Simulation summary

formula & space group & measured & functional & remark & result \\
\hline
HfPdAs & P-62m & - & the RPA on formation and cohesion (on r2SCAN's orbitals) & from grey As & random-phase-approximation (RPA) formation energy -0.818 eV per atom \\
BaSbO2Cl & No. 63 & - & the RPA on formation and cohesion (on r2SCAN's orbitals) & - & random-phase-approximation (RPA) formation energy -2.35 eV per atom; E_coh (RPA) 4.47 eV per atom \\
LaSnBi & No. 63 & - & the RPA on formation and cohesion (on r2SCAN's orbitals) & from white Sn & random-phase-approximation (RPA) formation energy -0.82 eV per atom \\
MgAl10O16 & Cm & - & the RPA on formation and cohesion (on r2SCAN's orbitals) & - & random-phase-approximation (RPA) formation energy -3.32 eV per atom; E_coh (RPA) 6.02 eV per atom \\
K2SrTa2O7 & I4/mmm & - & the RPA on formation and cohesion (on r2SCAN's orbitals) & - & random-phase-approximation (RPA) formation energy -2.983 eV per atom \\
Ba(SCN)2 & No. 15 & - & the RPA on formation and cohesion (on r2SCAN's orbitals) & - & random-phase-approximation (RPA) formation energy -0.56 eV per atom; E_coh (RPA) 4.99 eV per atom \\
ScHfSi2 & No. 38 & - & the RPA on formation and cohesion (on r2SCAN's orbitals) & - & random-phase-approximation (RPA) formation energy -0.75 eV per atom; E_coh (RPA) 5.55 eV per atom \\
LiZnN & No. 216 & formation enthalpy = -0.475 eV/atom (powder, high-temperature oxide melt drop solution calorimetry) & the RPA on formation and cohesion (on r2SCAN's orbitals) & - & random-phase-approximation (RPA) formation energy -0.39 eV per atom; E_coh (RPA) 2.83 eV per atom \\
Ba2MnO4 & No. 139 & - & the RPA on formation and cohesion (on r2SCAN's orbitals) & from α-Mn & random-phase-approximation (RPA) formation energy -2.62 eV per atom \\
double perovskite NaCa2IO6 & - & - & the RPA on formation and cohesion (on r2SCAN's orbitals) & - & random-phase-approximation (RPA) formation energy -1.99 eV per atom; E_coh (RPA) 4.00 eV per atom \\
cubic AlN & No. 216 & AlN (P63mc): cohesive energy = 266.96 kcal/mol (enthalpy of atomisation at 298.15 K); AlN (hexagonal, P63mc): formation enthalpy = -318.6 kJ/mol & the RPA on formation and cohesion (on r2SCAN's orbitals) & - & random-phase-approximation (RPA) formation energy -1.59 eV per atom; E_coh (RPA) 5.59 eV per atom \\
Ti3AlC2 & No. 194 & - & the RPA on formation and cohesion (on r2SCAN's orbitals) & from hcp Ti & random-phase-approximation (RPA) formation energy -0.82 eV per atom \\
CaCuP & No. 194 & - & the RPA on formation and cohesion (on r2SCAN's orbitals) & - & random-phase-approximation (RPA) formation energy -0.94 eV per atom; E_coh (RPA) 3.65 eV per atom \\
TaVC & No. 156 & - & the RPA on formation and cohesion (on r2SCAN's orbitals) & - & random-phase-approximation (RPA) formation energy -0.56 eV per atom \\
antifluorite Ag2Te & - & Ag2Te (P21/c): formation enthalpy = -37.2 kJ/mol (298 K), cohesive energy = 2.82 eV per atom (heats of formation) & the RPA on formation and cohesion (on r2SCAN's orbitals) & - & random-phase-approximation (RPA) formation energy -0.03 eV per atom; E_coh (RPA) 2.60 eV per atom \\
Fe2CoSn & F-43m & - & the RPA on formation and cohesion (on r2SCAN's orbitals) & from ferromagnetic hcp Co and white Sn & random-phase-approximation (RPA) formation energy 0.042 eV per atom \\
(C5H9N2)(HF2) & No. 11 & - & the RPA on formation and cohesion (on r2SCAN's orbitals) & - & random-phase-approximation (RPA) formation energy -0.37 eV per atom; E_coh (RPA) 4.04 eV per atom \\
ZrZn & Pm-3m & - & the RPA on formation and cohesion (on r2SCAN's orbitals) & from hcp Zr & random-phase-approximation (RPA) formation energy -0.31 eV per atom \\
LiSnF5 & No. 15 & - & the RPA on formation and cohesion (on r2SCAN's orbitals) & from white Sn & random-phase-approximation (RPA) formation energy -2.75 eV per atom \\
Zr3TiN4 & No. 166 & - & the RPA on formation and cohesion (on r2SCAN's orbitals) & from hcp Zr and hcp Ti & random-phase-approximation (RPA) formation energy -1.80 eV per atom \\
MoPt2-type VPt2 & - & formation enthalpy = -111.6 kJ/mol (direct synthesis calorimetry at 1473 K) & the RPA on formation and cohesion (on r2SCAN's orbitals) & - & random-phase-approximation (RPA) formation energy -0.578 eV per atom \\
CuInSnS4 & No. 74 & - & the RPA on formation and cohesion (on r2SCAN's orbitals) & from white Sn & random-phase-approximation (RPA) formation energy -0.62 eV per atom \\
B2 CoGa & Pm-3m & formation enthalpy = -71 kJ/mol (B2) & the RPA on formation and cohesion (on r2SCAN's orbitals) & from ferromagnetic hcp Co & random-phase-approximation (RPA) formation energy -0.262 eV per atom \\
cotunnite-type CaH2 & - & formation enthalpy = -195 kJ/mol (single crystal, 298 K), cohesive energy = 2.75 eV per atom & the RPA on formation and cohesion (on r2SCAN's orbitals) & - & random-phase-approximation (RPA) formation energy -0.64 eV per atom; E_coh (RPA) 2.71 eV per atom \\
Ba4SrO5 & No. 166 & - & the RPA on formation and cohesion (on r2SCAN's orbitals) & - & random-phase-approximation (RPA) formation energy -2.83 eV per atom; E_coh (RPA) 4.93 eV per atom \\
Fe9Co7 & No. 221 & - & the RPA on formation and cohesion (on r2SCAN's orbitals) & from ferromagnetic hcp Co & random-phase-approximation (RPA) formation energy -0.105 eV per atom \\
BaPd2Sn & No. 59 & - & the RPA on formation and cohesion (on r2SCAN's orbitals) & from white Sn & random-phase-approximation (RPA) formation energy -0.78 eV per atom \\
LaIr2Ge2 & No. 129 & - & the RPA on formation and cohesion (on r2SCAN's orbitals) & - & random-phase-approximation (RPA) formation energy -0.796 eV per atom \\
VFe3Si2 & No. 12 & - & the RPA on formation and cohesion (on r2SCAN's orbitals) & - & random-phase-approximation (RPA) formation energy -0.346 eV per atom \\
BaSnF6 & No. 148 & - & the RPA on formation and cohesion (on r2SCAN's orbitals) & from white Sn & random-phase-approximation (RPA) formation energy -3.30 eV per atom \\
TaBeGa & No. 194 & - & the RPA on formation and cohesion (on r2SCAN's orbitals) & - & random-phase-approximation (RPA) formation energy -0.20 eV per atom; E_coh (RPA) 4.86 eV per atom \\
manganochromite (MnCr2O4) & - & - & the RPA on formation and cohesion (on r2SCAN's orbitals) & from α-Mn, antiferromagnetic bcc Cr and O2 molecules & random-phase-approximation (RPA) formation energy -2.275 eV per atom \\